Relaxed structures from a DFT study of Nb on Si's site in Si2CN4 (Aea2)

They can include metastable forms and reference structures, such as a clean host or a free molecule. Learned potentials proposed many of the starting structures, and made any amorphous part.

A periodic cell (C24N96NbSi47, charge +1), relaxed in r2SCAN with forces of up to 0.14 eV/Å left:
168
Lattice="0 -13.9259 0 0 0 -14.5487 10.9346 -6.963 -7.2743" pbc="T T T"
C 10.814 -7.207 -21.482
N 10.716 -19.919 -21.389
N 10.134 -16.896 -20.998
Si 7.651 -18.079 -19.379
Si 8.752 -9.788 -19.404
Si 10.352 -16.675 -19.298
N 8.374 -8.159 -19.18
C 8.203 -6.966 -19.175
N 8.038 -5.773 -19.12
C 10.929 -13.905 -18.984
N 10.743 -15.095 -18.934
N 7.531 -10.749 -18.654
N 10.273 -10.126 -18.661
N 8.847 -17.102 -18.609
Si 7.687 -11.11 -16.978
Si 4.958 -9.785 -16.988
Si 10.418 -9.774 -16.977
Si 5.985 -4.154 -16.963
Si 8.699 -16.746 -16.935
C 10.933 -20.881 -16.742
N 8.316 -15.128 -16.656
C 8.184 -13.931 -16.706
N 8.049 -12.733 -16.696
N 5.282 -8.161 -16.684
N 10.782 -8.149 -16.712
C 5.445 -6.967 -16.723
N 5.6 -5.774 -16.695
N 7.498 -17.737 -16.211
N 10.236 -17.096 -16.229
N 6.172 -10.749 -16.233
N 3.44 -10.183 -16.245
N 8.903 -10.138 -16.232
N 4.777 -3.176 -16.215
Si 10.4 -16.736 -14.555
Nb 0.397 -11.199 -14.557
Si 6.025 -11.114 -14.557
Si 3.309 -9.808 -14.572
Si 8.746 -9.782 -14.553
Si 7.659 -18.084 -14.538
Si 4.931 -16.744 -14.54
Si 2.244 -4.218 -14.542
N 5.288 -15.116 -14.275
N 10.776 -15.117 -14.28
C 5.456 -13.923 -14.309
N 5.614 -12.727 -14.281
N 2.785 -8.234 -14.289
N 8.358 -8.164 -14.274
C 2.761 -7.025 -14.325
C 8.198 -6.97 -14.297
N 2.729 -5.823 -14.303
N 8.037 -5.776 -14.256
N 0.024 -1.425 -14.249
N 6.151 -17.707 -13.788
N 8.879 -17.099 -13.816
N 2.118 -10.82 -13.777
N 7.536 -10.762 -13.807
N 4.812 -10.125 -13.815
N 10.26 -10.135 -13.801
N 0.703 -3.978 -13.79
N 3.414 -3.193 -13.793
Si 8.721 -16.739 -12.146
Si 2.218 -11.109 -12.066
Si 7.681 -11.106 -12.127
Si 4.95 -9.767 -12.132
Si 10.417 -9.783 -12.125
Si 0.557 -4.167 -12.085
Si 6 -4.137 -12.115
Si 3.277 -2.816 -12.121
N 2.901 -15.112 -11.876
C 2.735 -13.922 -11.854
C 8.203 -13.925 -11.877
N 5.312 -8.145 -11.863
C 5.467 -6.95 -11.881
N 8.356 -15.121 -11.838
N 2.56 -12.728 -11.78
N 8.051 -12.73 -11.846
N 10.802 -8.162 -11.849
N 5.619 -5.756 -11.837
N 0.18 -5.758 -11.682
N 7.524 -17.715 -11.37
N 10.252 -17.095 -11.425
N 0.662 -10.744 -11.399
N 6.161 -10.743 -11.389
N 3.43 -10.117 -11.376
N 8.899 -10.135 -11.375
N 2.068 -3.776 -11.362
N 4.792 -3.159 -11.369
Si 10.384 -16.744 -9.767
Si 7.666 -18.111 -9.703
Si 4.948 -16.726 -9.694
Si 0.518 -11.103 -9.701
Si 6.005 -11.096 -9.713
Si 3.272 -9.76 -9.697
Si 8.764 -9.806 -9.693
Si 2.222 -4.133 -9.685
C 5.475 -13.911 -9.461
N 7.972 -5.821 -9.461
N 10.761 -15.164 -9.381
N 5.296 -15.101 -9.432
N 0.148 -12.722 -9.441
N 5.654 -12.719 -9.429
N 8.513 -8.167 -9.364
N 2.903 -8.142 -9.42
C 8.237 -6.996 -9.446
C 2.752 -6.947 -9.446
N 2.601 -5.753 -9.412
N 2.043 -10.737 -8.974
N 7.511 -10.727 -8.954
N 4.787 -10.133 -8.963
N 0.702 -3.775 -8.95
N 6.176 -17.686 -8.939
N 8.947 -17.216 -8.916
N 10.257 -10.256 -8.946
N 3.438 -3.162 -8.943
Si 8.626 -16.692 -7.293
Si 2.207 -11.1 -7.296
Si 7.659 -11.095 -7.284
Si 10.432 -9.98 -7.27
Si 4.945 -9.772 -7.29
Si 0.54 -4.143 -7.277
Si 5.983 -4.141 -7.268
Si 3.269 -2.804 -7.269
N 8.095 -15.111 -7.239
C 8.08 -13.909 -7.145
N 2.888 -15.11 -7.002
C 2.739 -13.915 -7.046
N 2.59 -12.719 -7.027
N 8.052 -12.716 -7.011
N 5.327 -8.154 -7.014
C 0.002 -6.959 -7.041
C 5.467 -6.958 -7.046
N 0.163 -5.766 -7.013
N 5.611 -5.762 -7.017
N 0.686 -10.753 -6.551
N 3.426 -10.122 -6.557
N 7.498 -17.715 -6.508
N 6.155 -10.744 -6.53
N 8.905 -10.179 -6.525
N 2.055 -3.782 -6.53
N 4.78 -3.166 -6.516
Si 0.543 -11.119 -4.882
Si 6.013 -11.107 -4.854
Si 3.288 -9.773 -4.884
Si 2.214 -4.15 -4.861
Si 4.933 -16.74 -4.839
N 5.312 -15.117 -4.567
C 0.014 -13.929 -4.61
C 5.472 -13.923 -4.603
N 0.16 -12.732 -4.575
N 5.631 -12.728 -4.577
N 2.884 -8.165 -4.582
C 2.741 -6.968 -4.621
N 2.593 -5.773 -4.593
N 2.089 -10.788 -4.165
N 6.137 -17.724 -4.09
N 4.796 -10.13 -4.115
N 0.698 -3.8 -4.108
N 3.418 -3.179 -4.094
Si 2.272 -11.152 -2.507
Si 0.564 -4.195 -2.447
Si 3.262 -2.851 -2.416
C 2.709 -13.964 -2.174
C 0.022 -7.012 -2.195
N 0.218 -5.83 -2.208
N 2.846 -15.157 -2.142
N 2.55 -12.765 -2.124
N 0.709 -10.784 -1.84
N 2.062 -3.838 -1.667

A periodic cell (C24N96NbSi47, charge -1, atomic moments summing to 1.5 μB), relaxed in r2SCAN:
168
Lattice="0 -13.9259 0 0 0 -14.5487 10.9346 -6.963 -7.2743" pbc="T T T"
N 10.12 -16.811 -20.993
Si 7.65 -18.075 -19.376
Si 8.764 -9.786 -19.421
Si 10.34 -16.657 -19.335
N 8.393 -8.155 -19.191
C 8.194 -6.965 -19.172
N 7.986 -5.781 -19.084
C 10.912 -13.91 -18.933
N 10.661 -15.082 -18.802
N 7.541 -10.744 -18.66
N 10.272 -10.146 -18.661
N 8.841 -17.11 -18.594
Si 7.705 -11.115 -16.987
Si 4.964 -9.803 -16.986
Si 10.423 -9.768 -16.987
Si 5.979 -4.163 -16.958
Si 8.696 -16.754 -16.932
C 8.194 -13.941 -16.71
N 8.114 -12.738 -16.744
N 5.349 -8.18 -16.713
N 10.789 -8.139 -16.734
C 5.469 -6.982 -16.733
N 5.59 -5.783 -16.693
N 8.272 -15.142 -16.614
N 3.46 -10.18 -16.254
N 7.492 -17.747 -16.202
N 10.232 -17.099 -16.217
N 6.189 -10.771 -16.24
N 8.913 -10.135 -16.231
N 4.772 -3.183 -16.212
Si 6.026 -11.109 -14.558
Si 3.268 -9.87 -14.564
Si 8.753 -9.786 -14.552
Si 7.652 -18.084 -14.53
Si 4.923 -16.746 -14.539
Si 10.394 -16.747 -14.546
Nb 0.223 -11.447 -14.502
Si 2.245 -4.236 -14.537
N 5.299 -15.121 -14.275
N 10.76 -15.117 -14.274
C 5.473 -13.928 -14.31
C 10.932 -13.925 -14.316
N 5.653 -12.737 -14.285
N 2.865 -8.23 -14.328
N 8.37 -8.165 -14.275
C 2.803 -7.03 -14.333
C 8.198 -6.972 -14.288
N 2.759 -5.821 -14.279
N 8.026 -5.78 -14.238
N 0.056 -1.415 -14.159
N 6.142 -17.712 -13.787
N 8.875 -17.107 -13.805
N 2.149 -10.868 -13.807
N 7.547 -10.767 -13.807
N 4.83 -10.118 -13.825
N 10.264 -10.139 -13.795
N 0.704 -3.992 -13.798
N 3.407 -3.183 -13.795
Si 8.728 -16.751 -12.128
Si 2.188 -11.101 -12.148
Si 7.687 -11.107 -12.125
Si 4.938 -9.786 -12.144
Si 10.425 -9.791 -12.115
Si 0.562 -4.177 -12.099
Si 5.991 -4.146 -12.114
Si 3.273 -2.793 -12.124
N 2.947 -15.092 -11.854
N 8.345 -15.125 -11.864
C 8.202 -13.929 -11.884
N 5.317 -8.16 -11.854
C 5.461 -6.964 -11.885
N 5.604 -5.768 -11.853
C 2.715 -13.907 -11.824
N 8.057 -12.732 -11.845
N 10.817 -8.172 -11.846
N 2.483 -12.729 -11.719
N 0.228 -5.772 -11.699
N 7.51 -17.714 -11.37
N 10.245 -17.105 -11.409
N 0.66 -10.703 -11.398
N 6.167 -10.748 -11.389
N 3.43 -10.143 -11.38
N 8.905 -10.14 -11.371
N 2.064 -3.757 -11.365
N 4.784 -3.172 -11.368
Si 7.66 -18.118 -9.7
Si 10.418 -16.824 -9.712
Si 4.944 -16.74 -9.695
Si 0.522 -11.079 -9.722
Si 6.011 -11.106 -9.715
Si 3.278 -9.772 -9.715
Si 8.774 -9.815 -9.684
Si 2.218 -4.129 -9.696
C 10.922 -14.003 -9.469
C 0.002 -13.904 -9.487
C 5.469 -13.921 -9.471
N 0.147 -12.709 -9.451
C 8.195 -7.016 -9.471
C 2.765 -6.947 -9.461
N 7.891 -5.855 -9.541
N 10.683 -15.179 -9.406
N 5.297 -15.112 -9.445
N 5.64 -12.728 -9.434
N 8.484 -8.184 -9.361
N 2.945 -8.139 -9.426
N 2.582 -5.756 -9.437
N 7.523 -10.757 -8.96
N 2.039 -10.717 -8.967
N 4.794 -10.14 -8.968
N 6.161 -17.7 -8.936
N 8.922 -17.24 -8.92
N 10.268 -10.251 -8.942
N 0.703 -3.767 -8.948
N 3.433 -3.17 -8.939
Si 8.653 -16.694 -7.286
N 7.997 -15.129 -7.327
Si 2.205 -11.086 -7.295
Si 7.679 -11.121 -7.285
Si 10.462 -9.929 -7.26
Si 4.956 -9.777 -7.297
Si 0.542 -4.141 -7.278
Si 5.985 -4.135 -7.259
Si 3.265 -2.804 -7.268
C 8.033 -13.934 -7.177
N 9.993 -20.097 -7.136
C 2.733 -13.91 -7.058
N 2.88 -15.107 -7.01
N 2.586 -12.715 -7.05
N 8.048 -12.741 -6.991
N 5.344 -8.156 -7.026
C 10.474 -7.273 -7.025
C 5.468 -6.957 -7.05
N 0.17 -5.768 -7.025
N 5.587 -5.758 -7.012
N 3.438 -10.124 -6.559
N 7.486 -17.709 -6.499
N 0.691 -10.745 -6.539
N 6.168 -10.747 -6.54
N 8.914 -10.191 -6.535
N 2.053 -3.781 -6.525
N 4.772 -3.16 -6.51
Si 0.551 -11.107 -4.858
Si 6.029 -11.105 -4.864
Si 3.297 -9.79 -4.879
Si 2.214 -4.155 -4.853
Si 4.928 -16.74 -4.829
N 5.3 -15.115 -4.557
C 0.028 -13.937 -4.619
C 5.479 -13.923 -4.606
N 0.176 -12.742 -4.613
N 5.659 -12.732 -4.596
N 2.914 -8.167 -4.596
C 2.762 -6.972 -4.631
N 2.612 -5.776 -4.61
N 2.102 -10.786 -4.169
N 6.13 -17.721 -4.082
N 4.813 -10.138 -4.123
N 0.696 -3.822 -4.102
N 3.411 -3.178 -4.09
Si 2.244 -11.134 -2.478
Si 0.557 -4.225 -2.431
Si 3.248 -2.848 -2.405
C 2.745 -13.965 -2.202
N 2.656 -12.765 -2.224
N 0.222 -5.856 -2.205
N 2.83 -15.168 -2.119
N 0.73 -10.815 -1.842
N 2.064 -3.861 -1.667

A periodic cell (C24N96NbSi47, charge -3, atomic moments summing to 1.5 μB), relaxed in r2SCAN with forces of up to 0.12 eV/Å left:
168
Lattice="0 -13.9259 0 0 0 -14.5487 10.9346 -6.963 -7.2743" pbc="T T T"
C 10.581 -7.234 -21.505
N 10.126 -16.663 -20.937
Si 7.67 -18.027 -19.366
Si 8.784 -9.748 -19.427
Si 10.363 -16.606 -19.292
N 8.42 -8.112 -19.192
C 8.215 -6.922 -19.172
N 7.993 -5.741 -19.081
C 10.915 -13.888 -18.847
N 10.714 -15.065 -18.665
N 7.553 -10.701 -18.665
N 10.285 -10.107 -18.652
N 6.145 -17.694 -18.616
N 8.849 -17.067 -18.566
Si 7.701 -11.089 -16.992
Si 4.938 -9.818 -16.99
Si 10.425 -9.757 -16.976
Si 8.7 -16.728 -16.906
Si 5.998 -4.17 -16.945
N 8.117 -12.719 -16.778
C 10.923 -20.852 -16.732
C 8.193 -13.92 -16.699
N 5.317 -8.188 -16.73
N 10.784 -8.125 -16.708
C 5.478 -6.995 -16.739
N 5.668 -5.804 -16.709
N 8.27 -15.119 -16.57
N 6.186 -10.767 -16.251
N 3.461 -10.252 -16.285
N 7.509 -17.733 -16.182
N 10.238 -17.078 -16.202
N 8.914 -10.125 -16.221
N 4.789 -3.214 -16.201
C 1.953 -7.162 -14.996
Nb 0.196 -11.28 -14.576
Si 5.958 -11.098 -14.569
Si 3.105 -9.796 -14.625
N 2.382 -8.341 -14.641
Si 2.194 -4.415 -14.601
Si 7.673 -18.058 -14.507
Si 4.897 -16.799 -14.522
Si 10.409 -16.731 -14.53
Si 8.737 -9.777 -14.543
N 2.455 -6.034 -14.521
N 10.784 -15.1 -14.273
C 5.409 -13.946 -14.306
N 5.623 -12.754 -14.311
N 8.378 -8.145 -14.282
C 8.215 -6.951 -14.281
N 0.077 -1.414 -14.272
N 5.202 -15.137 -14.249
N 8.058 -5.757 -14.221
N 4.753 -10.084 -13.871
N 6.174 -17.69 -13.755
N 8.896 -17.083 -13.778
N 2.147 -10.968 -13.811
N 7.501 -10.742 -13.822
N 10.249 -10.134 -13.779
N 0.696 -3.971 -13.775
N 3.416 -3.367 -13.791
Si 2.171 -11.161 -12.158
Si 4.883 -9.769 -12.194
Si 3.271 -2.873 -12.156
Si 8.772 -16.704 -12.091
Si 7.665 -11.069 -12.138
Si 10.443 -9.807 -12.085
Si 0.56 -4.168 -12.1
Si 6.034 -4.139 -12.083
N 2.927 -15.15 -11.968
N 8.322 -15.086 -11.872
C 2.685 -13.97 -11.86
C 8.196 -13.888 -11.884
N 8.04 -12.692 -11.857
N 5.236 -8.14 -11.866
C 5.453 -6.955 -11.884
N 10.87 -8.178 -11.838
N 5.688 -5.772 -11.82
N 2.443 -12.797 -11.681
N 0.163 -5.739 -11.641
N 10.295 -17.016 -11.388
N 0.656 -10.712 -11.387
N 6.14 -10.706 -11.418
N 3.409 -10.187 -11.39
N 8.89 -10.103 -11.384
N 4.791 -3.189 -11.357
N 7.555 -17.685 -11.336
N 2.062 -3.781 -11.338
Si 7.748 -18.058 -9.659
Si 4.959 -16.73 -9.694
Si 10.589 -16.696 -9.654
Si 0.517 -11.07 -9.711
Si 6.007 -11.071 -9.745
Si 3.264 -9.784 -9.738
Si 8.802 -9.804 -9.688
Si 2.22 -4.132 -9.675
N 5.242 -15.079 -9.472
C 5.462 -13.895 -9.5
N 5.672 -12.708 -9.47
N 2.926 -8.146 -9.466
C 2.745 -6.955 -9.461
N 7.988 -5.801 -9.457
N 0.122 -12.693 -9.411
N 8.551 -8.148 -9.377
C 8.277 -6.972 -9.439
N 2.568 -5.762 -9.385
N 2.037 -10.719 -8.965
N 7.502 -10.691 -8.973
N 10.257 -10.326 -8.953
N 4.782 -10.129 -8.985
N 6.214 -17.642 -8.923
N 9.016 -17.172 -8.884
N 0.71 -3.745 -8.927
N 3.456 -3.186 -8.92
Si 8.691 -16.602 -7.269
N 7.938 -15.076 -7.35
Si 2.211 -11.069 -7.29
Si 7.688 -11.07 -7.303
Si 10.48 -9.942 -7.29
Si 4.96 -9.745 -7.32
Si 0.542 -4.117 -7.255
Si 6.024 -4.088 -7.25
Si 3.279 -2.798 -7.252
C 8.015 -13.881 -7.208
C 2.761 -13.893 -7.061
N 5.361 -8.118 -7.09
C 5.5 -6.919 -7.084
N 2.905 -15.09 -7.023
N 2.622 -12.696 -7.049
N 8.05 -12.689 -7.016
C 0.018 -6.945 -7.035
N 0.189 -5.752 -7.023
N 5.638 -5.723 -7.027
N 10.216 -20.015 -6.867
N 6.174 -10.704 -6.553
N 3.444 -10.083 -6.586
N 7.519 -17.651 -6.487
N 0.696 -10.739 -6.54
N 8.917 -10.143 -6.542
N 2.051 -3.746 -6.501
N 4.786 -3.147 -6.494
Si 6.045 -11.072 -4.877
Si 3.306 -9.764 -4.9
Si 4.93 -16.72 -4.809
Si 0.543 -11.079 -4.842
Si 2.21 -4.138 -4.82
N 0.143 -12.733 -4.669
N 5.304 -15.085 -4.568
C 0.038 -13.934 -4.635
C 5.51 -13.898 -4.623
N 5.723 -12.713 -4.63
N 2.95 -8.139 -4.626
C 2.806 -6.943 -4.643
N 2.696 -5.743 -4.629
N 2.118 -10.775 -4.228
N 4.819 -10.124 -4.143
N 0.678 -3.885 -4.084
N 3.409 -3.138 -4.077
Si 2.285 -11.192 -2.554
N 2.861 -12.79 -2.508
Si 0.575 -4.385 -2.38
Si 3.254 -2.844 -2.375
C 2.893 -13.97 -2.293
N 2.957 -15.149 -2.043
N 0.727 -11.029 -1.979
N 0.354 -5.968 -2.049
N 0.154 -8.266 -1.893
N 2.05 -3.786 -1.671
C 0.718 -7.131 -1.553

A periodic cell (C24N96NbSi47, charge -2, atomic moments summing to 0.7 μB), relaxed in r2SCAN:
168
Lattice="0 -13.9259 0 0 0 -14.5487 10.9346 -6.963 -7.2743" pbc="T T T"
N 10.159 -17.067 -20.998
Si 7.659 -18.032 -19.395
Si 10.383 -16.73 -19.377
Si 8.766 -9.731 -19.424
C 8.212 -6.925 -19.168
C 10.917 -13.917 -19.054
N 8.376 -8.118 -19.097
N 8.024 -5.735 -19.146
N 10.732 -15.106 -19.021
N 7.54 -10.712 -18.669
N 10.259 -10.128 -18.652
N 8.857 -17.08 -18.608
Si 7.69 -11.085 -16.998
Si 4.929 -9.804 -16.973
Si 10.417 -9.764 -16.985
Si 5.989 -4.154 -16.973
Si 8.715 -16.731 -16.948
C 8.205 -13.911 -16.725
N 8.079 -12.712 -16.745
N 5.286 -8.17 -16.706
N 10.801 -8.143 -16.698
C 5.461 -6.979 -16.741
N 5.638 -5.786 -16.719
N 8.33 -15.109 -16.64
N 7.497 -17.712 -16.216
N 10.239 -17.086 -16.218
N 6.176 -10.753 -16.241
N 3.429 -10.205 -16.246
N 8.9 -10.121 -16.229
N 4.761 -3.208 -16.22
Si 6.006 -11.113 -14.562
Si 8.74 -9.777 -14.552
Si 7.656 -18.065 -14.545
Si 4.905 -16.767 -14.547
Si 10.398 -16.739 -14.549
Si 3.191 -9.943 -14.543
Si 2.189 -4.255 -14.531
N 5.269 -15.134 -14.293
N 10.761 -15.11 -14.269
C 0.009 -13.909 -14.314
C 5.461 -13.943 -14.332
C 10.927 -13.918 -14.309
N 5.67 -12.755 -14.316
N 2.801 -8.287 -14.298
N 8.365 -8.151 -14.278
C 2.701 -7.086 -14.317
C 8.202 -6.957 -14.306
N 2.612 -5.876 -14.281
N 8.041 -5.763 -14.275
N 0.281 -1.253 -14.084
N 6.147 -17.708 -13.799
N 8.876 -17.094 -13.81
N 2.102 -10.988 -13.817
N 7.526 -10.749 -13.811
N 4.789 -10.153 -13.83
N 10.251 -10.136 -13.798
N 0.661 -3.929 -13.814
N 3.407 -3.247 -13.8
Si 2.16 -11.179 -12.164
Si 4.907 -9.803 -12.155
Si 8.726 -16.734 -12.134
Si 7.678 -11.088 -12.129
Si 10.416 -9.784 -12.116
Si 0.526 -4.162 -12.128
Si 5.99 -4.15 -12.125
Si 3.251 -2.825 -12.14
N 2.982 -15.121 -11.866
N 8.352 -15.106 -11.869
C 8.198 -13.912 -11.895
N 8.042 -12.717 -11.864
N 5.258 -8.164 -11.883
N 10.81 -8.161 -11.866
C 5.441 -6.973 -11.919
N 5.619 -5.78 -11.902
C 2.704 -13.948 -11.804
N 0.165 -5.762 -11.726
N 2.467 -12.778 -11.636
N 7.5 -17.683 -11.379
N 10.246 -17.088 -11.42
N 0.672 -10.732 -11.361
N 6.163 -10.73 -11.39
N 3.41 -10.191 -11.395
N 8.904 -10.14 -11.373
N 2.039 -3.781 -11.373
N 4.766 -3.202 -11.374
Si 7.648 -18.081 -9.704
Si 10.443 -16.823 -9.72
Si 4.92 -16.725 -9.712
Si 0.528 -11.089 -9.701
Si 6.021 -11.083 -9.712
Si 3.271 -9.794 -9.738
Si 8.77 -9.767 -9.687
Si 2.2 -4.142 -9.705
N 7.804 -5.817 -9.581
N 5.258 -15.088 -9.467
C 10.91 -13.981 -9.467
C 5.454 -13.899 -9.486
N 2.901 -8.156 -9.485
N 8.335 -8.161 -9.482
C 2.741 -6.962 -9.488
C 8.114 -6.978 -9.52
N 10.785 -15.181 -9.42
C 0.002 -13.906 -9.444
N 0.132 -12.709 -9.385
N 5.648 -12.711 -9.443
N 2.586 -5.765 -9.427
N 2.048 -10.729 -8.957
N 7.537 -10.741 -8.961
N 4.793 -10.122 -8.975
N 6.154 -17.645 -8.94
N 8.931 -17.212 -8.931
N 10.279 -10.117 -8.937
N 0.688 -3.78 -8.95
N 3.412 -3.168 -8.947
N 9.892 -6.345 -7.569
Si 8.723 -16.721 -7.269
Si 2.213 -11.079 -7.288
Si 7.725 -11.056 -7.277
Si 4.963 -9.753 -7.306
Si 0.531 -4.135 -7.277
Si 5.979 -4.095 -7.27
Si 3.246 -2.8 -7.275
N 8.283 -15.082 -7.199
Si 10.521 -9.665 -7.236
C 8.189 -13.883 -7.115
N 5.318 -8.119 -7.051
C 5.462 -6.922 -7.069
N 2.851 -15.103 -7.018
C 2.723 -13.904 -7.048
N 2.595 -12.707 -7.019
N 8.083 -12.686 -6.987
N 0.159 -5.761 -7.014
N 5.59 -5.724 -7.026
N 3.448 -10.112 -6.563
N 7.468 -17.647 -6.509
N 0.694 -10.733 -6.545
N 6.186 -10.707 -6.546
N 8.927 -10.07 -6.544
N 2.039 -3.776 -6.521
N 4.753 -3.141 -6.514
Si 0.547 -11.097 -4.865
Si 6.033 -11.078 -4.874
Si 3.298 -9.782 -4.884
Si 4.913 -16.725 -4.833
Si 2.195 -4.148 -4.845
N 5.273 -15.093 -4.563
C 0.016 -13.926 -4.635
C 5.471 -13.903 -4.624
N 0.158 -12.73 -4.637
N 5.67 -12.715 -4.63
N 2.912 -8.158 -4.605
C 2.749 -6.966 -4.633
N 2.589 -5.771 -4.607
N 2.096 -10.771 -4.183
N 6.133 -17.694 -4.093
N 4.805 -10.132 -4.117
N 0.682 -3.812 -4.094
N 3.404 -3.183 -4.088
Si 2.239 -11.168 -2.497
N 2.715 -12.793 -2.358
Si 0.508 -4.181 -2.406
Si 3.23 -2.868 -2.399
C 2.765 -13.99 -2.246
N 0.09 -5.814 -2.191
N 2.834 -15.188 -2.104
N 0.705 -10.902 -1.881
N 2.047 -3.891 -1.671
Nb 0.097 -11.785 -0.105

A periodic cell (C24N96NbSi47, atomic moments summing to 0.8 μB), relaxed in r2SCAN with forces of up to 0.12 eV/Å left:
168
Lattice="0 -13.9259 0 0 0 -14.5487 10.9346 -6.963 -7.2743" pbc="T T T"
C 10.62 -7.225 -21.553
N 10.117 -16.822 -20.981
Si 7.645 -18.071 -19.372
Si 8.756 -9.78 -19.419
Si 10.325 -16.649 -19.301
N 8.387 -8.149 -19.199
C 8.2 -6.958 -19.175
N 8.013 -5.77 -19.093
C 10.906 -13.898 -18.944
N 10.677 -15.076 -18.827
N 7.537 -10.744 -18.664
N 10.271 -10.125 -18.664
N 8.829 -17.097 -18.588
Si 7.7 -11.117 -16.991
Si 4.958 -9.813 -16.995
Si 10.416 -9.767 -16.983
Si 5.979 -4.179 -16.956
Si 8.682 -16.75 -16.919
C 10.928 -20.87 -16.758
C 8.187 -13.941 -16.703
N 8.117 -12.737 -16.75
N 5.331 -8.195 -16.7
N 10.778 -8.14 -16.722
C 5.461 -6.997 -16.73
N 5.59 -5.8 -16.698
N 8.255 -15.143 -16.598
N 3.442 -10.189 -16.257
N 7.491 -17.759 -16.196
N 10.227 -17.096 -16.222
N 6.177 -10.785 -16.245
N 8.903 -10.136 -16.233
N 4.769 -3.204 -16.209
Si 6.026 -11.123 -14.563
Si 3.295 -9.82 -14.581
Si 8.749 -9.79 -14.553
Si 7.652 -18.093 -14.523
Si 4.927 -16.753 -14.539
Si 10.394 -16.748 -14.546
Nb 0.319 -11.295 -14.489
Si 2.242 -4.22 -14.53
N 5.303 -15.128 -14.282
N 10.764 -15.124 -14.271
C 5.472 -13.935 -14.31
N 5.64 -12.742 -14.277
N 2.87 -8.206 -14.336
N 8.365 -8.171 -14.27
C 2.808 -7.004 -14.32
C 8.196 -6.978 -14.279
N 0.049 -1.415 -14.276
N 2.754 -5.801 -14.242
N 8.026 -5.786 -14.223
N 6.141 -17.719 -13.779
N 8.876 -17.11 -13.8
N 2.126 -10.792 -13.794
N 7.541 -10.773 -13.811
N 4.822 -10.13 -13.827
N 10.26 -10.15 -13.801
N 0.7 -3.976 -13.792
N 3.406 -3.171 -13.794
Si 8.736 -16.758 -12.122
Si 2.205 -11.095 -12.117
Si 7.687 -11.118 -12.132
Si 4.949 -9.783 -12.145
Si 10.426 -9.807 -12.123
Si 0.557 -4.163 -12.093
Si 5.995 -4.147 -12.105
Si 3.276 -2.801 -12.119
C 8.218 -13.937 -11.875
N 8.06 -12.741 -11.852
N 5.324 -8.16 -11.871
N 10.832 -8.192 -11.85
C 5.469 -6.963 -11.88
N 2.929 -15.099 -11.847
N 8.378 -15.131 -11.833
C 2.72 -13.913 -11.849
N 2.503 -12.727 -11.79
N 5.613 -5.768 -11.827
N 0.201 -5.758 -11.702
N 7.518 -17.72 -11.362
N 10.255 -17.131 -11.401
N 6.164 -10.757 -11.395
N 0.654 -10.717 -11.413
N 3.431 -10.129 -11.383
N 8.902 -10.144 -11.381
N 2.063 -3.761 -11.365
N 4.787 -3.169 -11.364
Si 7.666 -18.122 -9.693
Si 10.433 -16.847 -9.716
Si 4.946 -16.74 -9.689
Si 0.512 -11.087 -9.72
Si 6.011 -11.107 -9.719
Si 3.277 -9.767 -9.711
Si 8.78 -9.82 -9.696
Si 2.214 -4.131 -9.694
C 5.478 -13.923 -9.464
N 0.143 -12.712 -9.459
C 8.239 -7.013 -9.455
C 2.759 -6.947 -9.46
N 7.936 -5.848 -9.489
N 10.83 -15.246 -9.352
N 5.282 -15.11 -9.431
N 5.675 -12.735 -9.436
N 8.545 -8.178 -9.369
N 2.946 -8.138 -9.427
N 2.565 -5.759 -9.438
N 2.034 -10.72 -8.981
N 7.515 -10.73 -8.962
N 10.26 -10.299 -8.951
N 4.788 -10.151 -8.972
N 0.699 -3.767 -8.953
N 6.17 -17.698 -8.932
N 8.937 -17.23 -8.915
N 3.436 -3.18 -8.938
Si 8.64 -16.681 -7.292
N 8.024 -15.113 -7.315
Si 2.205 -11.096 -7.307
Si 7.674 -11.104 -7.292
Si 10.448 -9.956 -7.281
Si 4.951 -9.781 -7.301
Si 0.54 -4.147 -7.283
Si 5.986 -4.139 -7.257
Si 3.266 -2.81 -7.268
C 8.053 -13.915 -7.181
C 2.736 -13.918 -7.067
N 2.59 -12.722 -7.069
C 5.473 -6.962 -7.054
N 10.296 -19.982 -6.988
N 2.883 -15.114 -7.009
N 8.068 -12.722 -7.012
N 5.341 -8.16 -7.038
C 0 -6.968 -7.043
N 0.172 -5.775 -7.029
N 5.607 -5.765 -7.011
N 3.433 -10.13 -6.566
N 7.493 -17.702 -6.497
N 0.69 -10.757 -6.548
N 6.166 -10.747 -6.544
N 8.912 -10.175 -6.537
N 2.051 -3.786 -6.528
N 4.773 -3.168 -6.507
Si 0.551 -11.131 -4.873
Si 6.026 -11.115 -4.869
Si 3.291 -9.795 -4.886
Si 2.213 -4.168 -4.86
Si 4.925 -16.749 -4.827
C 5.48 -13.934 -4.606
N 0.187 -12.761 -4.613
N 5.667 -12.743 -4.606
N 2.906 -8.179 -4.592
C 2.759 -6.984 -4.635
N 2.615 -5.788 -4.616
C 0.04 -0.032 -4.625
N 5.294 -15.124 -4.546
N 2.095 -10.795 -4.168
N 6.127 -17.731 -4.079
N 4.803 -10.154 -4.126
N 0.693 -3.845 -4.108
N 3.408 -3.191 -4.09
Si 2.276 -11.191 -2.502
Si 0.558 -4.258 -2.443
Si 3.247 -2.879 -2.407
C 2.773 -14.001 -2.209
N 2.733 -12.795 -2.245
C 0.055 -7.091 -2.188
N 0.221 -5.9 -2.237
N 2.815 -15.201 -2.106
N 0.723 -10.926 -1.839
N 2.059 -3.888 -1.666
